Crystal  Symmetry  System  Functional  V/N [Å³ per atom]  measured
C8H18As2O4  C2/m  at 1 GPa  HSE06+D3  10  -
In4Al2P5As  P3m1  -  PBEsol  24  -
Hf2Zr2Al3  P6/mmm  -  PBEsol  19  -
ordered Si0.5Ge0.375Sn0.125  Pmm2  biaxial ε∥ = +1.5%, (010) plane  SevenNet-l3i5 (machine-learned potential)  24  -
BaCaHgAs2  Cmc2_1  -  PBEsol  28  -
Li2Ba2BiSb  Imma  biaxial ε∥ = +1%, (001) plane  HSE06  32  -
Y5Ge2O12  C2/m  -  MACE-MPA-0 (machine-learned potential)  13  -
lead difluoride  P4/nmm  -  r2SCAN  16  PbF2 (Fm-3m): volume 17.38 Å³/atom (diffraction)
SmNiRuGe2  I-4m2  -  r2SCAN  18  -
SrB2S4  R-3  +1% biaxial strain in the (0001) plane  r2SCAN  23  unstrained SrB2S4 (R-3): volume 21.93 Å³/atom (diffraction)
tetragonal YNbO4  I41/a  +2% biaxial strain in the (001) plane  LDA  12  unstrained YNbO4 (C2/c): volume 12.36 Å³/atom (diffraction)
ordered MoS0.75Se0.25Te  P3m1  biaxial ε∥ = +3%, (0001) plane  rev-vdW-DF2  23  -
WPt4Ir3  I4/mmm  -  r2SCAN  15  -
Ga5N4As  R3m  -  r2SCAN  13  -
Mg2CuF8  C2/m  -  SevenNet-0 (machine-learned potential)  11  -
CoNiAg2  P-6m2  -  PBEsol  14  -
C4H9PO4Se  Pc  at 4 GPa  PET-OMat-S+D3(BJ) (machine-learned potential)  9  -
Mg3MoO6  R3  -  PBEsol  10  -
AgW3  Fm-3m  -  EAM (force field)  17  -
Y2NiPdAs2  Pmc21  -0.8% uniaxial strain along [010]  r2SCAN  19  -
MnPtCo3Ni3  Amm2  biaxial ε∥ = +0.5%, (010) plane  PBEsol  11  -
LaGdBiO2  P4/mmm  -  MACE-MPA-0 (machine-learned potential)  22  -
C6H4N2Se  P2_1/c  pressurized to 6 GPa  rVV10  10  C6H4N2Se (P21/c) at ambient pressure: volume 12.63 Å³/atom (291 K, diffraction)
YbPd3B2  P6/mmm  -  TPSS  14  -